DFT-r2SCAN run on Pt3Rh in Pm-3m, #221, 2 GPa (remark: doubtful) finished: Fermi velocity averaged over the Fermi surface = 3.223 10⁵ m/s
optPBE-vdW run on CuIr2Sn2 in C2/m, #12 finished: atomic volume = 19 Å3/atom
SevenNet-0+D3(BJ) (machine-learned potential) run on BeCd2Te3 in P3m1, #156, +2.4% (0001) biaxial strain finished: atomic volume = 31 Å3/atom
SCAN run on zinc-blende AlN finished: calculated lowest direct bandgap = 4.913 eV [measured: AlN (F-43m): smallest direct gap 5.93 eV (film, spectroscopic ellipsometry)]
DFT-PBEsol run on HfPdCu in P4/nmm, #129 (remark: without LO-TO splitting) finished: highest optical phonon frequency at Γ = 205 cm^-1
AM05 run on Ba3MgO in Pm-3m, #221 (remark: without LO-TO splitting) finished: highest optical phonon frequency at Γ = 147 cm^-1
DFT (LDA) run on In2IBr in P-1 finished: atomic volume = 36 Å3/atom
vdW-DF3-opt2 run on ZnCd3O4 in Pm-3m, #221 finished: atomic volume = 13 Å3/atom
DFT-r2SCAN run on CaMgTl2BrCl5 in P1, at 3 GPa (remark: without LO-TO splitting) finished: highest optical phonon frequency at Γ = 330 cm^-1
DFT-PBEsol run on Fe3O4 in Fd-3m, #227 (remark: doubtful: the run may have ended in a false, metastable or unconverged electronic or spin state) finished: atomic volume = 9 Å3/atom [measured: volume 10.57 Å³/atom (diffraction)]
DFT-PBEsol run on CaMg5Se6 in C2/m, +0.5% biaxial strain in the (100) plane finished: strain-induced change in total energy = 0.410 meV/atom, ⟨σ_∥⟩ (tension positive) = 0.618 GPa
DFT-r2SCAN run on Cd2Hg2ZnS5 in I-4m2, #119, -1.5% (001) biaxial strain finished: atomic volume = 24 Å3/atom
DFT-r2SCAN run on Cd2HgZn3S6 in P3m1, #156 finished: lowest zone-centre optic mode frequency (negative when imaginary) = 22.78 cm^-1, mean κ_lat (T = 300 K) = 2.682 W/m·K, phonon thermal conductivity κ_ph in the plane normal to c at 300 K = 3.429 W/m·K, average κ_L at 300 K (isotopically pure) = 2.747 W/m·K
PET-MAD-S 1.6 (machine-learned potential) run on Zr2In2N in R-3m, #166 finished: Voigt–Reuss–Hill shear modulus = 48.69 GPa, polycrystalline Young's modulus (Hill) = 124.2 GPa, elastic constant C11 = 163.3 GPa, elastic constant C12 = 42.91 GPa, elastic constant C13 = 54.21 GPa, elastic constant C33 = 206.6 GPa
DFT-HSE06 run on PtCuNi2 in P4/mmm, #123 finished: calculated E_g = 0.0 eV
PET-OMat-S (machine-learned potential) run on In2GaNSb2 in P3m1, #156, +3% (11-20) biaxial strain finished: strain-induced change in total energy = 10.32 meV/atom, ⟨σ_∥⟩ (tension positive) = 1.900 GPa
DFT-PBEsol run on Cs4PI in C2/m (remark: doubtful: it relaxed to a cell whose proportions differ from the given one's by over 8%) finished: atomic volume = 54 Å3/atom
SevenNet-l3i5 (machine-learned potential) run on ScNb3Zr2 in P-62m, #189, lattice fixed to that of ScHf3Zr2 (remark: without LO-TO splitting) finished: highest optical phonon frequency at Γ = 158 cm^-1
SevenNet-0 (machine-learned potential) run on W2GaC in R3m finished: lowest zone-centre optic mode frequency (negative when imaginary) = 66.45 cm^-1
DFT-PBEsol run on Mg4Zn4S7Se in P3m1 finished: average electron effective mass = 0.19 m₀
r2SCAN+D3(BJ) run on BiAs2PS6 in Pm, #6 finished: ΔE_f = -0.2 eV atom⁻¹
DFT-PBEsol run on HfZrAl in P6_3/mmc, #194 finished: in-plane ρλ product = 13.65 10⁻¹⁶ Ω m², ρ_0λ along c = 8.628 10⁻¹⁶ Ω m², Hill-averaged Poisson ratio = 0.275, longitudinal sound velocity v_l (polycrystalline) = 4.826 km/s, isotropic aggregate V_S = 2.689 km/s, Debye temperature derived from elastic moduli = 330.4 K
DFT-r2SCAN run on W6SiAs in Pm-3 finished: ΔE_f = 0.2 eV atom⁻¹
PET-OMat-S (machine-learned potential) run on In3Ga5N8 in P3m1, #156 finished: bulk modulus B = 143 GPa